r2SCAN predicts that NdCu9Sn4 (space group I4/mcm) has a formation energy of -0.16 eV/atom.
r2SCAN+D4 predicts that GeSiTe3 (space group P-31m, no. 162) has a barrier to sliding of 1.29 meV/Å² and a barrier to sliding, at the harder gap if there are two of 1.29 meV/Å².
r2SCAN gives the (100) face of intermetallic Nb6PdGa (space group Pm-3, no. 200) (remark: on the Nb side of (100), next to Nb) a barrier to splitting adsorbed N2 in r2SCAN of 1.79 eV and a transition-state energy for splitting N2 in r2SCAN of -1.888 eV.
r2SCAN gives the scandium platinum boride ScPt2B (space group P6222, no. 180) a volume of 15.1 Å³/atom.
r2SCANh predicts that the terbium bismuth vanadium oxide TbBiV2O8 (space group I-4m2, no. 119) (remark: 4f levels left out) has a calculated band gap of 3.89 eV. As measured, TbBiV2O8 (alloy, I41/amd) has a band gap of 2.62 eV (diffuse reflectance).
r2SCAN gives La3Pd6Ga2 (space group Im-3m) (remark: another defect is cheaper) an energy of the cheapest swap of two unlike atoms of 0.90 eV.
r2SCAN gives the (001) surface of CaSiP2 (space group P41212) an ionization energy of 5.22 eV.
r2SCAN gives Gd24ScGa7O48 (space group Cm) a shear modulus of 61 GPa and a Young's modulus of 160 GPa.
r2SCANh predicts that Ag8Ge4OSe4S7 (space group P1) has a formation energy of -0.34 eV/atom.
r2SCAN predicts that Nb5W4 (space group I4/mmm) has a density of 13.07 g/cm³, an energy above competing phases of 15 meV/atom, a cohesive energy of 7.14 eV/atom and a states at Fermi level of 0.70 per eV per atom.
r2SCAN predicts that the (11-20) face of HgGa4As4Se (space group R3m, no. 160) has an ionization energy of 5.31 eV.
r2SCAN gives intermetallic Zr6PdZn (space group Pm-3, no. 200) a formation energy of -0.20 eV/atom.
r2SCAN+rVV10 predicts that the nickel telluride NiTe (space group R-3m, no. 166) has a shear modulus of 14 GPa and a Young's modulus of 40 GPa.
r2SCAN predicts that the point defect Co_{i} in barium niobium oxide BaNb7O9 (space group P4/mmm, no. 123) has a binding energy of one added Co atom of -3.15 eV, a volume that one added Co atom takes up of 7.7 Å³ and a change of the cell's net moment with one Co atom added of 2.32 μB.
r2SCAN gives ordered Zr0.75Ti0.25C (space group R-3m, no. 166) a density of 6.21 g/cm³, an energy above competing phases of 47 meV/atom, a cohesive energy of 7.48 eV/atom and a states at Fermi level of 0.13 per eV per atom.
r2SCAN predicts that the gadolinium cobalt germanide Gd3Co4Ge4 (space group I-43m, no. 217) has a shear modulus of 53 GPa and a Young's modulus of 137 GPa.
HSEsol predicts that Cs16Cu16PoSe15 (space group Fmm2) has a volume of 33.0 Å³/atom.
r2SCAN+rVV10 gives the (105) surface of TaIr5Al4 (space group P4/mmm) a work function of 5.15 eV.
r2SCAN predicts that the (110) surface of alpha-VIr (space group Cmmm) has a work function of 4.57 eV.
the study of adsorption in HSE06 (starting from r2SCAN+rVV10's structures) gives the (001) face of scheelite HfGeO4 an adsorption energy of H by HSE06 of 0.75 eV.
r2SCAN predicts that Ca3N2 (space group Ia-3) (no spin) has a volume of 18.5 Å³/atom.
r2SCAN predicts that the zirconium rhenium boride Zr9Re4B (space group P63/mmc, no. 194) has a bulk modulus of 155 GPa.
r2SCAN gives the (102) face of scandium ruthenium silicide ScRuSi (space group Pnma, no. 62) a surface energy of 1.79 J/m2.
HSE06+D3 gives PrCdAsO (space group P4/nmm, no. 129) a density of 7.36 g/cm³ and an energy above competing phases of -73 meV/atom.
r2SCAN gives the (110) face of tantalum niobium oxide TaNb2O6 (space group P42/mnm, no. 136) a work function of 4.15 eV.
r2SCAN's bands with HSE06's correction to the gap (with spin-orbit coupling) gives HgNO2 (space group P21/c, no. 14) (temperature: 300, doping: 20) a calculated band gap with spin-orbit coupling, negative for an overlap of 3.19 eV.
HSE06 gives AlTaO4 (space group P2/c) a calculated least direct gap of 5.61 eV, a density of 7.52 g/cm³ and an energy above competing phases of 21 meV/atom. In experiments on AlTaO4 (alumotantite, Pbcn), the density is 7.47 g/cm³.
RPBE predicts that the (11-21) face of intermetallic Fe2Co3Ga (space group P-3m1, no. 164) has a surface energy of 2.10 J/m2.
band alignment in G0W0 (on r2SCAN's bands) predicts that the (100) surface of BiInS (space group C2/m) has an ionisation energy by G0W0 of 5.39 eV, an electron affinity by G0W0 of 4.52 eV, a barrier for holes from CdTe by G0W0 at the most stable face of -0.90 eV, a limiting barrier from CdTe by G0W0 of -0.90 eV and a barrier for electrons from CdTe by G0W0 at the most stable face of -0.03 eV.
the study of adsorption in HSE06+D4 (starting from r2SCAN+rVV10's structures) predicts that the (100) face of lead oxide Pb2O3 (space group P21/c, no. 14) has an adsorption energy of H by HSE06+D4 of -1.02 eV.
r2SCAN gives AgGe3Te4 (space group Pm, no. 6) an energy of the cheapest swap of two unlike atoms of 0.15 eV.
PET-MAD predicts that the (111) face of tantalum zinc carbide Ta3Zn3C (space group Fd-3m, no. 227) has an adsorption energy of whole H2O by a learned potential, which relaxed the structures of -1.11 eV.